Crystal & Symmetry & Method & Volume per atom [Å³ per atom] & observed \\
\hline
orthorhombic Ca$_2$Cl$_3$F & Ibam, No. 72 & r²SCAN+rVV10 & 20.9 & - \\
triclinic K$_8$Ag$_8$YBi$_7$Cl$_{40}$ & P$\bar{1}$, No. 2 & HSEsol & 30.7 & - \\
monoclinic YCoB$_5$O$_{10}$ & P2$_1$/c, No. 14 & r²SCAN+U & 8.9 & volume = 8.93 Å³/atom (diffraction) \\
tetragonal ThCoBC & P4/nmm, No. 129 & r2SCAN & 13.0 & - \\
tetragonal Ag$_8$Al$_7$HfTe$_{16}$ & I$\bar{4}$, No. 82 & PBEsol & 30.2 & - \\
orthorhombic PbZrO$_4$ & P2$_1$2$_1$2, No. 18 & r2SCAN & 12.8 & - \\
cubic HfO2 & Fm-3m & r2SCAN & 10.7 & volume = 11.15 Å³/atom (diffraction) \\
orthorhombic ZrFeSi & Pnma, No. 62 & r²SCAN+rVV10 & 15.3 & - \\
tetragonal YZn$_{11}$ & I4$_1$/amd, No. 141 & r2SCAN & 15.2 & - \\
monoclinic LaTa$_3$O$_9$ & P2$_1$/m, No. 11 & HSE06 & 14.8 & LaTa3O9 (Pnma): volume = 12.11 Å³/atom (diffraction) \\
beta-ZnMoO$_4$ & - & r²SCAN+rVV10 & 10.8 & ZnMoO4 (P-1): volume = 14.27 Å³/atom (diffraction) \\
YHf2N3 & P-3m1 & r2SCAN & 12.4 & - \\